When In2Al intermetallic (space group Fddd) is calculated with HSE06, the calculated band-gap energy is 0.00 eV.
We ran HSE06+D3 on WSTe (space group R3m) and found that its calculated band-gap energy is 0.86 eV.
When KTlO2 (potassium thallium oxide) (space group R-3m) is calculated with HSE06, the calculated band-gap energy is 2.11 eV.
When MgGeSbAs (space group I212121) is calculated with HSE12, the calculated band-gap energy is 1.23 eV.
We ran HSEsol on a (11-20)-oriented surface of Cd2Zn3S3Se2 (space group R3m) (8.0 Å slab) and found that its calculated band-gap energy is 2.70 eV.
When a (10-10)-oriented film of CaLa2Te3 (calcium lanthanum telluride) (~12 Å thick ({211} of the parent cubic lattice), outermost La replaced by Y) is calculated with HSE06, the calculated band-gap energy is 0.00 eV.
We ran HISS+SOC on a (100)-oriented surface of RhSbO4 (space group I41md) (9.8 Å slab) (remark: doubtful) and found that its calculated band-gap energy is 1.64 eV.
We ran WC on a (11-20)-oriented surface of RbLaS2 (rubidium lanthanum sulfide) (space group R-3m) (8.5 Å slab) and found that its calculated band-gap energy is 2.44 eV. In the lab, RbLaS2 (R-3m) shows an optical gap of 3.84 eV (at room temperature, from photoluminescence excitation spectra, on an Eu-doped single crystal).